DFT results

Formula  Symmetry  System  Theory  Volume [Å³ per atom]  expt.
CdCN2  C2/m  -  MS0  13.5  CdCN2 (R-3m): volume 13.10 Å³/atom (diffraction)
CaF2-type CoSi2  -  -  r²SCAN  12.5  volume 12.87 Å³/atom (diffraction)
Cd2Cu  P4/mmm  -  r2SCAN+SOC  17.5  -
delafossite CuAlO2  R-3m  -  SOGGA  9.9  volume 10.04 Å³/atom (diffraction)
MoWGe4  Cmmm  -  GGA-PBEsol  14.9  -
Pb7HgTe8  Pmmm, No. 47  -  GGA-PBEsol  32.7  -
MgHg5S5Se  Cm, No. 8  -  GGA-PBEsol  25.4  -
zinc-blende MgSe  F-43m  -  MACE-MPA-0 (machine-learned potential)  27.1  -
AgScSnO4  I-4, No. 82  -  HSE  18.3  -
Mo2TaVC4  R-3m, No. 166  -  r2SCAN+SOC  10.2  -
Y4BiP2Se  P2/m, No. 10  -  BEEF-vdW  25.4  -
TiIrPtAu  Pmmm, No. 47  -  optB88-vdW  15.7  -
Ru2ZnAl3  Cmmm, No. 65  -  LDA  13.2  -
Pd4Au  Immm, No. 71  -  r²SCAN  15.4  -
SrAl2S4  I422, No. 97  -  r2SCAN+D3(BJ)  23.1  -
Ga4B3As7  R3m  -  r²SCAN  18.8  -
PbCd3Se3Te  Pmm2, No. 25  biaxially strained by +3% in the (010) plane  r²SCAN  33.8  -
2H-SnS2  P-3m1  -  optB88-vdW  23.6  -
Al4CO4  Cmc21, No. 36  +0.75% strain applied along the [001] axis  CHGNet 0.3.0 (machine-learned potential)  12.7  unstrained Al4CO4 (Cmc21): volume 12.46 Å³/atom (diffraction)
SrSiO3  Pm-3m  -0.8% uniaxial strain along [110]  rigid-ion Morse (force field)  10.4  unstrained SrSiO3 (C2/c): volume 14.92 Å³/atom (293 K, diffraction)
NiIn2  Fm-3m, No. 225  -  WC  19.3  -
Hf2RuZn  Fm-3m  -  LDA  16.6  -
Lu2C3N6  R-3c, No. 167  -  r2SCAN+SOC  15.2  volume 15.13 Å³/atom (293 K, diffraction)
Ge2C  I-4m2  -  GGA-PBEsol  15.0  -
MgAgSb  F-43m, No. 216  -  LDA  21.8  MgAgSb (I-4c2): volume 22.27 Å³/atom (diffraction)
V2RhGa  P4/mmm, No. 123  -  r²SCAN  13.5  -
Nb2Ru  I4/mcm, No. 140  -  OFR2  17.0  -
Cs2ScBiTe4  P2/m, No. 10  -  AM05  37.8  -
chalcopyrite CuAlS2  I-42d, No. 122  -  GGA-PBEsol  18.1  volume 18.57 Å³/atom (diffraction)
CsNO3  Pmmn, No. 59  biaxially strained by +1% in the (100) plane  r²SCAN  17.8  unstrained CsNO3 (P31): volume 18.00 Å³/atom (diffraction)
LiGeNO  R3m  -  SevenNet-l3i5 (machine-learned potential)  11.1  -
Lu2AsTe  R-3m, No. 166  -  OFR2  24.4  -